hexagonal B2Co3Sc (P6/mmm, #191) / DFT-PBEsol / volume per atom 9.9 Å^3/atom [experimental value: volume 10.23 Å³/atom (diffraction)]
rhombohedral AsBiGeHg (R3m, #160) / DFT (LDA) / volume per atom 29.2 Å^3/atom
aphthitalite (K1.5Na0.5SO4) / DFT-PBEsol / volume per atom 14.5 Å^3/atom [experimental value: volume 14.59 Å³/atom (diffraction)]
tetragonal Hf2LaNaO6 (P4/mmm, #123), at 9 GPa / DFT-PBEsol / volume per atom 12.9 Å^3/atom
hexagonal FeI3O9 (P63, #173), +0.8% uniaxial strain along [0001] / DFT-PBE (remark: not the ground state) / volume per atom 15.8 Å^3/atom
VZnAl4 (P6322) / DFT-PBE / volume per atom 15.5 Å^3/atom
monoclinic AlCo (P2/m, #10) / DFT-PBE / volume per atom 12.0 Å^3/atom
GaAlO3 (Cm) / DFT (LDA) / volume per atom 9.8 Å^3/atom
tetragonal O6ScSn2Ta (P4/mmm, #123) / SevenNet-0 (machine-learned potential) / volume per atom 13.6 Å^3/atom
AuTe2I (Pmma), +1.5% biaxial strain in the (010) plane / MACE-MPA-0 (machine-learned potential) / volume per atom 34.8 Å^3/atom [experimental value: unstrained AuTe2I (Pmma): volume 30.24 Å³/atom (diffraction)]
hexagonal AlO3Y (P63/mmc, #194), -0.8% uniaxial strain along [1-100] / DFT-PBEsol / volume per atom 11.6 Å^3/atom [experimental value: unstrained AlO3Y (P63/mmc): volume 12.34 Å³/atom (diffraction)]
orthorhombic Fe2O8WZr (Amm2, #38) / DFT-PBE (remark: not the ground state) / volume per atom 14.1 Å^3/atom
hexagonal ordered Ta0.5Nb0.5N (P-6m2, #187) / DFT-PBEsol / volume per atom 10.6 Å^3/atom
monoclinic CoNiSi4 (C2/m, #12) / GFN1-xTB (tight binding) / volume per atom 14.2 Å^3/atom
orthorhombic AsCu3P (Pmm2, #25) / PET-OMat-S (machine-learned potential) / volume per atom 16.4 Å^3/atom
orthorhombic IrRu2 (Immm, #71) / DFT-PBE / volume per atom 14.0 Å^3/atom